Calculated properties

At the DD-r2SCANH level, lithium metavanadate (R-3, no. 148) shows a calculated bandgap energy of 4.6 eV. As measured, LiVO3 (C2/c) has a band gap of 3.1 eV (powder, 295 K, diffuse reflectance).